Simulation summary

Crystal	Symmetry	Case	experiment	Functional	Volume [Å³/atom]
nickel trialuminide (NiAl$_3$)	#12	-	-	PET-OMat-S (machine-learned potential)	14.1
ordered Sn$_{0.5}$Si$_{0.5}$O$_2$	#3	under biaxial strain of -2% in the (001) plane	-	rigid-ion Morse (force field)	15.5
N$_2$WZr	#187	-	-	PBE	12.9
LiBaGaP2	I-4m2	-	-	RPBE	22.4
Ge$_2$Si$_2$Ti$_3$W	#6	-	-	PBEsol	15.1
TiC	P63mc	-	TiC (Fm-3m): volume 10.13 Å³/atom (diffraction)	PBEsol	11.5
ZrNbO4	P-4m2	-1.5% biaxial strain in the (001) plane	-	PET-MAD-S 1.6 (machine-learned potential)	10.6
C$_2$SiTa	#186	-	-	PBE	12.3
fcc nickel	-	-	volume 10.94 Å³/atom (diffraction)	rSCAN	10.5
Bi$_2$Mg$_2$Sr	#164	-	-	SevenNet-l3i5 (machine-learned potential)	32.9
Si$_2$TaTi	#47	-	-	PET-OMat-S (machine-learned potential)	15.3
Mo$_2$N$_4$NbZr	#10	under biaxial strain of -1.5% in the (001) plane	-	r2SCAN	10.5
rhodplumsite (Pb$_2$Rh$_3$S$_2$)	-	-	-	PBEsol	18.6
AgCuIn4	I422	+2% uniaxial strain along [001]	-	PET-MAD-S 1.6 (machine-learned potential)	21.1
AlCoIrTi	#47	under biaxial strain of +2% in the (010) plane	-	SevenNet-l3i5 (machine-learned potential)	13.7
K2NaCrF6	Fm-3m	-	volume 14.17 Å³/atom (293 K, diffraction)	LAK	13.8